DFT results

| formula | space group | case | method | remark | result | experiment |
|---|---|---|---|---|---|---|
| Ta2MoIn | Fm-3m, no. 225 | - | r2SCAN | - | formation energy 0.2 eV per atom | - |
| calcite-type GaBO3 | R-3c | -1.5% uniaxial strain along [1-100] | LDA | - | computed smallest direct gap 4.127 eV | - |
| rhombohedral Sb2Se3 | - | - | optB88-vdW | without LO-TO splitting | highest zone-center phonon 199 cm⁻¹ | Sb2Se3 (orthorhombic Pbnm, Pnma): highest zone-centre phonon 213.3 cm⁻¹ (single crystal, Raman spectroscopy) |
| ordered In0.2Al0.8P | R3m, no. 160 | uniaxial strain ε = -0.5% along [0001] | PBEsol | - | lattice constant a 3.929 Å; lattice constant c 47.87 Å; density 2.940 g/cm³; mean distance to the nearest neighbour 2.374 Å; shortest distance from In to its first shell of neighbours 2.473 Å; longest distance from In to its first shell of neighbours 2.532 Å | - |